First-principles data

Au2Al (I4/mcm)
functional: SCAN
remark: doubtful
electronic density of states near the Fermi level (within about 0.2 eV): 0.209 states/eV per atom

magnesium molybdate (MgMoO4) (C2/c)
functional: HSE06+BSE
binding energy of the lowest Q = 0 exciton: 1.293 eV
energy of the first bright exciton: 3.499 eV
index of refraction n at a wavelength of 589 nm accounting for electron-hole attraction: 2.147
lab value: MgMoO4 (C2/m): refractive index = 1.84 (powder, at 589 nm, greatest principal value, grain immersion in white light)

In4As3Bi (Amm2)
functional: r2SCAN
remark: without LO-TO splitting
top zone-centre optical mode: 209 cm-1

HfTaSi (Fmmm)
functional: LDA
V/N: 16 Å³/atom

MgZnO2 (Pmmn), 4 GPa
functional: PET-OMat-S (machine-learned potential)
V/N: 10 Å³/atom

CsCO3 (R-3c)
functional: r2SCAN
lowest zone-center optical phonon frequency (negative if imaginary): -30.96 cm-1

Mg3CdO4 (Cmmm)
functional: HSE06
calculated direct band gap: 4.096 eV

Sr2PoS (P4/mmm)
functional: r2SCAN
maximum zone-centre phonon frequency ω_max of the modelled cell: 162.8 cm-1
energy relative to the composition-weighted average of SrPo and SrS in their Fm-3m forms: 150.8 meV per atom

Pt3CuAl2 (P3m1)
functional: HSE06
formation energy from the elements: -0.4 eV per atom

LaMnAs (P4/nmm)
functional: rVV10+SOC
magnetization M: 0.4 Bohr magnetons per atom

Ca2ZrSnN4 (P2/m)
functional: PBEsol
bulk modulus: 160 GPa

TiPd2O6 (P-31m)
functional: r2SCAN
ρ: 6.364 g/cm³
average nearest-neighbor distance: 1.981 Å
length of lattice vector a: 5.025 Å
unit-cell parameter c: 4.256 Å
⟨d⟩ from the Ti site to its 6 NNs: 1.979 Å

Mg2CdAu3Zn2 (Immm)
functional: vdW-DF3-opt1
electronic density of states near the Fermi level (within about 0.2 eV): 0.274 states/eV per atom

MoAs2 (P63/mmc)
functional: HSE06
remark: without LO-TO splitting
top zone-centre optical mode: 387 cm-1

Ba4Tl3InP4 (Cm)
functional: HSE06
remark: doubtful: it includes the strain energy of another functional's geometry
formation energy from the elements: -0.8 eV per atom

Pt2Se2ClF3 (P1), using the Pt2Te2ClF3 cell parameters
functional: r²SCAN+rVV10
remark: without LO-TO splitting
top zone-centre optical mode: 507 cm-1